Simulation summary

Experimentally, KF (Fm-3m) has a bulk modulus of 30.5 GPa. When KF in Fm-3m is calculated with PBEsol, the bulk modulus is 34 GPa.
As measured, Na (Im-3m) has a bulk modulus of 6.8 GPa (300 K). When Na in Im-3m is calculated with PBEsol, the bulk modulus is 8 GPa.
In the lab, ScN (Fm-3m) shows a bulk modulus of 221 GPa (powder, synchrotron XRD in a diamond anvil cell to 53.9 GPa). We ran PBEsol on B1 ScN and found that its bulk modulus is 214 GPa.
Experiment gives PbF2 (fluorite, Fm-3m) at ambient pressure a bulk modulus of 61.07 GPa (single crystal, from stiffness constants). We ran PBEsol on cubic PbF2 (15 GPa) and found that its bulk modulus is 143 GPa.
We ran PBEsol on B2 RhY in Pm-3m and found that its bulk modulus is 122 GPa.
Experiment gives NaN3 (C2/m) a bulk modulus of 17.56 GPa (equation of state). When NaN3 in R-3m is calculated with SevenNet-l3i5 (machine-learned potential), the bulk modulus is 26 GPa.
When MoB2 (P6/mmm) is measured, the bulk modulus is 317 GPa (powder, synchrotron XRD in a diamond anvil cell to 32.1 GPa). We ran r2SCAN on AlB2-type MoB2 and found that its bulk modulus is 313 GPa.
When scheelite-type NaO4I in I41/a is calculated with PET-OMAD-S (machine-learned potential), the bulk modulus is 28 GPa.
We ran PBEsol on HfTiCN in P4/mmm and found that its bulk modulus is 272 GPa.
Experiment gives CaTe (Fm-3m) a bulk modulus of 41.8 GPa (rocksalt). We ran PBEsol on rock-salt CaTe in Fm-3m and found that its bulk modulus is 41 GPa.
When InAlN2 in R-3m is calculated with PET-OMAD-S (machine-learned potential), the bulk modulus is 200 GPa.
When vacancy-ordered double perovskite Cs2TeCl6 in Fm-3m is calculated with PBEsol, the bulk modulus is 11 GPa.
When TaHfC2 in P-3m1 is calculated with SevenNet-0 (machine-learned potential), the bulk modulus is 251 GPa.
We ran PET-OMAD-S (machine-learned potential) on ScAu4 in I4/m and found that its bulk modulus is 142 GPa.
When NaZn3 in Pm-3m is calculated with PBEsol, the bulk modulus is 45 GPa.
Experimentally, Ba (Im-3m) has a bulk modulus of 10.3 GPa (300 K). We ran PET-OMAD-S (machine-learned potential) on bcc Ba and found that its bulk modulus is 7 GPa.
We ran PET-MAD-S 1.6 (machine-learned potential) on RhIrAgCu in P3m1 and found that its bulk modulus is 173 GPa.
We ran PET-OMat-S (machine-learned potential) on Al3P2As in P3m1 and found that its bulk modulus is 77 GPa.
We ran PBEsol on Pt2CuAl in P4/mmm and found that its bulk modulus is 225 GPa.
In the lab, Cu (Fm-3m) shows a bulk modulus of 140 GPa (fcc). We ran PBEsol on Cu and found that its bulk modulus is 165 GPa.
We ran PBE on TaRhCo2 in P4/mmm and found that its bulk modulus is 250 GPa.
When Hf2VCN2 in P3m1 is calculated with PBEsol, the bulk modulus is 268 GPa.
As measured, Ge (Fd-3m) has a bulk modulus of 74.9 GPa (298 K). We ran PBEsol on Ge and found that its bulk modulus is 67 GPa.
In experiments on LaSe (Fm-3m), the bulk modulus is 74 GPa. When rocksalt LaSe in Fm-3m is calculated with r2SCAN, the bulk modulus is 73 GPa.